First-principles data

| compound | space group | system | functional | remark | result | measured |
|---|---|---|---|---|---|---|
| ZnLiSbO4 | I-4 | - | MS-PBEl | - | V/N 14.6 Å³/atom | - |
| SnGe | Pmma | - | SOGGA | - | electronic density of states near the Fermi level (within about 0.2 eV) 0.094 states/eV per atom | - |
| AlGa3As2Sb2 | Pmm2 | - | MACE-MPA-0 (machine-learned potential) | - | V/N 26.6 Å³/atom | - |
| Al2MgCa | Fm-3m | - | MS2 | doubtful: it includes the strain energy of another functional's geometry | ΔH_f -0.06 eV atom⁻¹ | - |
| ZnRh2Ge | P4/mmm | - | BEEF-vdW | - | ΔH_f -0.47 eV atom⁻¹ | - |
| ZnLa2N2 | I4/mmm | - | PET-MAD-S 1.6 (machine-learned potential) | - | ΔH_f -1.15 eV atom⁻¹ | - |
| SnMgK2Te4 | I-42m | - | PBEsol | doubtful | static dielectric constant κ 11.5 | - |
| Bi4O2S2TeSe | Cm | - | r²SCAN+D3(BJ) | - | m_e* 0.28 mₑ | - |
| InGaAlSb3 | Cm | - | r2SCAN | without LO-TO splitting | highest-frequency Γ mode without LO–TO splitting 311 cm-1 | - |
| TaTi2GeSi5 | C2 | - | PBEsol | without LO-TO splitting | highest-frequency Γ mode without LO–TO splitting 405 cm-1 | - |
| beta-mercury sulfide | F-43m | +1.2% shear strain between [110] and [001] | HSE06 | - | theoretical energy band gap 0.34 eV | HgS (F-43m): optical gap = 0.54 eV (film, absorption edge from transmission and reflection) |
| In5AlN6 | P3m1 | - | r²SCAN+rVV10 | - | V/N 14.6 Å³/atom | - |